First-principles data

Q: What does GGA-PBEsol give for MgTa2O6 (P42/mnm) (+3% biaxial strain in the (001) plane)?
A: The static relative permittivity is 37.3.
Measurements on unstrained MgTa2O6 (P42/mnm) find a static permittivity of 30.3 (ceramic, at microwave frequencies).

Q: What does GGA-PBEsol give for CaMgPH (R-3m) (+2% biaxial strain in the (11-20) plane) (remark: without LO-TO splitting)?
A: The maximum zone-center phonon frequency (no LO-TO splitting) is 1108 cm^-1.

Q: What does HSE06 give for YPt5As (P4/mmm)?
A: The density of electronic states g(E) within roughly 0.2 eV on either side of the Fermi level is 0.218 states/eV per atom.

Task: estimate the r²SCAN result for Ni4Zn3Al (I4/mmm, No. 139) (under 7.5 GPa pressure).
Answer: cell volume per atom 11.2 Å³/atom

Q: What does TASK give for KCaSb (P4/nmm, No. 129) (remark: doubtful)?
A: The hole conductivity effective mass (directional harmonic mean) is 2.482 m0.

Q: What does GGA-PBEsol give for Ca2PdO4 (Cmmm)?
A: The static relative permittivity is 10.6.

Q: What does HSE06 give for RbKS (P4/nmm, No. 129)?
A: The formation enthalpy is -1.07 eV/atom.

Task: estimate the rVV10 result for Pt4S3Se5 (P3m1, No. 156).
Answer: formation enthalpy -0.39 eV/atom

Task: estimate the r²SCAN+rVV10 result for InAl2NP2 (Imm2, No. 44).
Answer: theoretical electronic band gap 1.30 eV

Task: estimate the r²SCAN result for AlGa4As5 (R3m) (remark: without LO-TO splitting).
Answer: maximum zone-center phonon frequency (no LO-TO splitting) 376 cm^-1

Q: What does r²SCAN give for Hf2V3Co (R-3m, No. 166) (+2% [11-20] uniaxial strain, lateral dimensions fixed) (remark: without LO-TO splitting)?
A: The maximum zone-center phonon frequency (no LO-TO splitting) is 318 cm^-1.

Task: estimate the PET-OMAD-S (machine-learned potential) result for ZrW (Fd-3m, No. 227).
Answer: lowest Γ-point phonon frequency excluding acoustic modes (imaginary reported as negative) 115.3 cm^-1

Q: What does HSE06 give for EuLiSF (P4/nmm)?
A: The single-crystal elastic constant C44 is 35.95 GPa, the largest atomic spin magnetic moment is 6.861 μB, the Voigt-Reuss-Hill Poisson ratio ν_VRH is 0.238, the vL (polycrystal) is 4.422 km s⁻¹, the polycrystalline transverse sound velocity is 2.591 km s⁻¹ and the ΘD (elastic) is 330.1 K.

Q: What does GGA-PBEsol give for Ga6PAs3Sb2 (P-4m2, No. 115) (remark: without LO-TO splitting)?
A: The maximum zone-center phonon frequency (no LO-TO splitting) is 331 cm^-1.

Task: estimate the PBEsol+D3 result for chalcopyrite CuBS2.
Answer: theoretical smallest valence-to-conduction band gap at the same k-point 1.650 eV
When it is measured, the optical gap is 3.61 eV (at an unstated temperature, by diffuse reflectance, on a powder).

Task: estimate the HSE06 result for LiGaTe2 (P-4m2, No. 115).
Answer: theoretical electronic band gap 1.48 eV
Experimentally, LiGaTe2 (I-42d) has a band gap of 2.41 eV.

Task: estimate the PET-MAD-S 1.6 (machine-learned potential) result for CaIn2PbCl6 (R3, No. 146).
Answer: single-crystal elastic constant C44 7.17 GPa, Voigt-Reuss-Hill Poisson ratio ν_VRH 0.384, vL (polycrystal) 2.649 km s⁻¹, polycrystalline transverse sound velocity 1.149 km s⁻¹ and ΘD (elastic) 121.6 K

Task: estimate the PBEsol+D3(BJ) result for LaFBr2 (P63/mmc, No. 194) (+1.5% [11-20] uniaxial strain, lateral dimensions fixed) (remark: doubtful: it relaxed to a cell whose proportions differ from the given one's by over 8%).
Answer: theoretical electronic band gap 3.39 eV

Task: estimate the r²SCAN result for B4NPAs2 (Pm, No. 6).
Answer: crystallographic density Dx 4.456 g/cm³, average nearest-neighbor distance 1.815 Å, length of lattice vector a 5.181 Å, lattice constant b 3.144 Å, c-axis lattice parameter 5.446 Å and conventional unit-cell parameter β 90.19 deg

Q: What does PET-OMat-S (machine-learned potential) give for CaYAu2Ge2 (P-3m1, No. 164)?
A: The single-crystal elastic constant C44 is 30.08 GPa, the Voigt-Reuss-Hill Poisson ratio ν_VRH is 0.291, the vL (polycrystal) is 3.646 km s⁻¹, the polycrystalline transverse sound velocity is 1.981 km s⁻¹ and the ΘD (elastic) is 234.2 K.

Q: What does HSE06 give for ScFeAu4 (P4/mmm, No. 123) (remark: doubtful: the run may have ended in a false, metastable or unconverged electronic or spin state)?
A: The magnetic moment is 0.59 μB per atom.

Q: What does r²SCAN give for Zr2MgAl (Pmmm, No. 47) (fixed Zr2ZnAl cell)?
A: The intrinsic resistivity at 300 K is 34.3 μΩ cm.

Task: estimate the LDA result for MgIn2SnAs4 (I-42m, No. 121).
Answer: lowest Γ-point phonon frequency excluding acoustic modes (imaginary reported as negative) 53.44 cm^-1

Q: What does GGA-PBEsol give for CaZrCo2 (P4/mmm, No. 123) (fixed CaZrIr2 cell) (remark: without LO-TO splitting)?
A: The maximum zone-center phonon frequency (no LO-TO splitting) is 209 cm^-1.

Task: estimate the r²SCAN result for MgCd5S2Te4 (P3m1, No. 156) (under 3 GPa pressure).
Answer: lowest Γ-point phonon frequency excluding acoustic modes (imaginary reported as negative) 15.92 cm^-1

Task: estimate the HSE06 result for SrBa (Pm-3m, No. 221).
Answer: density of electronic states g(E) within roughly 0.2 eV on either side of the Fermi level 1.319 states/eV per atom and average Fermi velocity 2.701 10⁵ m/s

Q: What does MACE-MPA-0 (machine-learned potential) give for Ti2AlO (P63/mmc) (remark: without LO-TO splitting)?
A: The maximum zone-center phonon frequency (no LO-TO splitting) is 412 cm^-1.

Task: estimate the HISS result for TiCu2Si (F-43m).
Answer: cell volume per atom 13.0 Å³/atom

Task: estimate the GGA-PBEsol result for Al3GaPAsSb2 (Amm2, No. 38).
Answer: formation enthalpy -0.23 eV/atom

Q: What does GGA-PBEsol give for Ba2Ca8ZnCd (I4/mmm, No. 139)?
A: The formation enthalpy is -0.07 eV/atom.

Q: What does PET-OMat-S (machine-learned potential) give for Ta4GaGeC2 (P-6m2, No. 187)?
A: The bulk modulus is 196 GPa.

Q: What does r²SCAN+D3(BJ)-ATM give for Mg2SiO4 (P-3m1) (+2% biaxial strain in the (0001) plane)?
A: The lowest Γ-point phonon frequency excluding acoustic modes (imaginary reported as negative) is 160.2 cm^-1, the direction-averaged optical dielectric constant is 2.699, the directionally averaged long-wavelength refractive index is 1.643 and the linear birefringence (e-ray index minus o-ray index) is 0.017.
In the lab, unstrained Mg2SiO4 (forsterite, Pnma) shows a size of the birefringence of 0.035 (at 589 nm). In the lab, unstrained Mg2SiO4 (olivine) shows a refractive index of 1.651 (at 589 nm, mean index).